Calculated properties

Formula, Space group, System, Method, Remark, Result, experimental value
ferroelectric LiNbO3, R3c, -2.4% biaxial strain in the (11-20) plane, PET-MAD-S 1.6 (machine-learned potential), -, elastic strain energy 9.338 meV per atom; mean in-plane stress σ_∥ (positive = tensile) -6.207 GPa, -
MgBeO2, P3m1, -, SevenNet-0 (machine-learned potential), -, average volume per atom 9.5 Å^3/atom, -
ordered Sn0.25Si0.75, No. 166, -, BLYP, doubtful: the gap is so narrow that the bands may be crossed or inverted, theoretical VBM–CBM gap 0.03 eV, -
W4S5Se3, Pm, Pm order with 45% unlike pairs, PBE+D3(BJ), -, average volume per atom 18.4 Å^3/atom, -
ordered Hf0.5Ti0.5O2, No. 7, uniaxial strain ε = +1.2% along [010], DFT-PBE, -, "elastic strain energy 0.835 meV per atom; uniaxial stress (+ tensile, − compressive) 2.198 GPa", -
CaTiO3, Pm-3m, on the lattice of PbTiO3, B3LYP, -, theoretical VBM–CBM gap 3.61 eV, unstrained CaTiO3 (Pnma): band gap = 3.5 eV (powder)
IrMoO4, No. 65, at a pressure of 20 GPa, r2SCAN+rVV10, not the ground state, magnetization M 0.18 μB/atom, -
Al2O6ScY, No. 164, at a pressure of 10 GPa, GLLB-SC, -, harmonic average of the effective mass of holes over crystal directions 1.324 m_0, -
Na2O3Zn2, No. 14, -, DFT-r2SCAN, -, conduction-band effective mass 0.27 m_0, -
CuTi, No. 187, (0001) plane strained biaxially by -2.4%, DFT-PBEsol, doubtful, elastic strain energy 12.80 meV per atom, -
Co2Ge2Sm, No. 139, (001) plane strained biaxially by -1.6%, DFT-PBEsol, -, average volume per atom 15.6 Å^3/atom, -
rhombohedral BFO, No. 161, (0001) plane strained biaxially by -1.5%, PET-OMat-S (machine-learned potential), not the ground state, average volume per atom 12.7 Å^3/atom, "unstrained BiFeO3 (R3c): volume = 12.47 Å³/atom (295 K, diffraction)"
O6Si2Sn, No. 5, at the lattice parameters of TiSi2O6, DFT-r2SCAN, -, theoretical direct band gap 4.144 eV, -
B6N5P, No. 155, -, rVV10, -, length of lattice vector a 4.581 angstrom; unit-cell parameter c 20.83 angstrom; volumetric mass density 2.182 g/cm^3; mean nearest-neighbor separation 1.504 angstrom, -
rutile stannic oxide, No. 136, -, PBEsol+D3, -, formation energy from the elements -1.67 eV per atom, formation enthalpy = -2.006 eV/atom (rutile)
Sn3GeO8, Pmmm, -, MACE-MPA-0 (machine-learned potential), -, average volume per atom 11.9 Å^3/atom, -
4H-carbon, -, -, DFT-PBEsol, -, softest optical mode frequency at q = 0 (negative if unstable) 388.9 cm^-1, -
ordered In0.5Ga0.25Al0.25P, No. 8, (001) plane strained biaxially by -2%, HSEsol, -, theoretical VBM–CBM gap 1.97 eV, "unstrained In0.5Ga0.25Al0.25P (alloy, F-43m): band gap = 2.25 eV (disordered alloy, at direct-indirect crossover composition)"
Ge2Si, No. 156, "ε = +1.5% along [11-20], all other strain components zero", DFT-PBEsol, doubtful: the gap is so narrow that the bands may be inverted, harmonic average of the effective mass of holes over crystal directions 0.072 m_0, -
ReMoO6, P4/mmm, on the lattice of CrMoO6, DFT-PBEsol, -, mean nearest-neighbor separation 1.842 angstrom; average Re-site bond length (6 nearest neighbors) 1.843 angstrom, -
B1 lithium hydride, -, (001) plane strained biaxially by -2%, GW (G0W0 from PBE), -, theoretical direct band gap 4.710 eV, -
Bi2W3Zr3, No. 155, -, DFT-r2SCAN, doubtful: it includes the strain energy of another functional's geometry, formation energy from the elements 0.28 eV per atom, -
L12-ordered Fe3Pt, -, (001) plane strained biaxially by +2.4%, WC, -, DOS near E_F (about ±0.2 eV) 1.055 states/eV per atom; mean magnitude of the group velocity on the Fermi surface 3.226 10⁵ m/s; spin polarization near the Fermi level -56.60 %; largest atomic spin magnetic moment 2.761 Bohr magnetons, "unstrained Fe3Pt (Cu3Au type, Pm-3m): ordered moment = 2.7 μB (for Fe, 4.2 K, atomically ordered)"
BNi6Si2, No. 189, -, DFT-r2SCAN, -, formation energy from the elements -0.46 eV per atom, -